We ran GLLB-SC on Zn2TaN3 (space group Cmc21) and found that its calculated minimum direct band gap is 3.973 eV. When LiScSeTe (space group P3m1) is calculated with DD-PBE0, the calculated minimum direct band gap is 2.174 eV. When Ca2MgSe3 (space group P-3m1) is calculated with PBEsol, the calculated minimum direct band gap is 2.703 eV. When InGaV2O8 (space group C2/m) is calculated with HSE06, the calculated minimum direct band gap is 4.900 eV. When BeZnS2 (space group Pmn21) is calculated with r2SCANh, the calculated minimum direct band gap is 3.935 eV. We ran r2SCAN on cinnabar-type mercury(II) telluride (-1% biaxial strain parallel to (11-20)) and found that its calculated minimum direct band gap is 1.066 eV. Experimentally, unstrained HgTe (F-43m) has a band gap of 0 eV (a semimetal, at an unstated temperature). We ran RS-DDH+SOC on Fr2NaGaF6 (space group Fm-3m) and found that its calculated minimum direct band gap is 9.329 eV. We ran sX-LDA on Cd2Mg2S3Se (space group Pmm2) (external pressure of 3 GPa) and found that its calculated minimum direct band gap is 2.500 eV. We ran revM06 on ScAlN2 (space group P2/m) and found that its calculated minimum direct band gap is 3.672 eV. When Ba2MgCdZn2Se6 (space group C2/m) (+1.6% biaxial strain in the (010) plane) is calculated with r2SCAN, the calculated minimum direct band gap is 2.492 eV. When Cs3RbCu2P2 (space group Pm) (-3.6% biaxial strain parallel to (100)) is calculated with HSE06, the calculated minimum direct band gap is 1.677 eV. When KNa2POS3 (space group Cm) (+3% biaxial strain parallel to (001)) is calculated with revM06, the calculated minimum direct band gap is 6.019 eV. We ran HSE06+D3(BJ) on Zr3SSe5 (space group P3m1) and found that its calculated minimum direct band gap is 1.508 eV. When Sb4Te4SeS (space group P2/m) is calculated with HSE06+D3(BJ), the calculated minimum direct band gap is 0.145 eV. We ran HISS on VRu2Ga (space group Fm-3m) (remark: doubtful) and found that its calculated minimum direct band gap is 1.601 eV. When Mg2HgSeTe2 (space group Cm) is calculated with r2SCAN, the calculated minimum direct band gap is 1.557 eV. When Cu2CdSiSe4 (space group I-42m) is calculated with LC-ωPBE, the calculated minimum direct band gap is 6.373 eV, the G_H is 29.64 GPa, the Hill-averaged Young's modulus is 78.54 GPa, the c11 is 104.0 GPa, the c12 is 66.10 GPa and the c13 is 60.68 GPa. When scheelite-type YVO4 (space group I41/a) is calculated with HLE17, the calculated minimum direct band gap is 2.885 eV. Experiment gives YVO4 (I41/amd) a band gap of 3.5 eV. When Li2O (space group Pnma) (-0.8% uniaxial strain along [100]) is calculated with HSE06, the calculated minimum direct band gap is 7.551 eV, the strain energy per atom is 0.411 meV atom⁻¹ and the uniaxial stress (tension positive) is -1.588 GPa. We ran HSE06 on MgSO4 (space group I-4) (-1% uniaxial strain along [001]) and found that its calculated minimum direct band gap is 7.446 eV, its strain energy per atom is 0.104 meV atom⁻¹ and its uniaxial stress (tension positive) is -0.252 GPa. We ran evGW0@PBEsol on Mg2SeTe (space group I-42d) and found that its calculated minimum direct band gap is 3.622 eV. When Cd2Zn2SSe3 (space group R3m) is calculated with HISS+SOC, the calculated minimum direct band gap is 1.906 eV and the hole eff. mass (directional harmonic avg.) is 0.353 m_0. We ran DD-PBE0 on Li2TlGaTe4 (space group I-4) and found that its calculated minimum direct band gap is 1.705 eV. When indium orthoarsenate (InAsO4) (space group Cmcm) is calculated with r2SCAN, the calculated minimum direct band gap is 2.429 eV.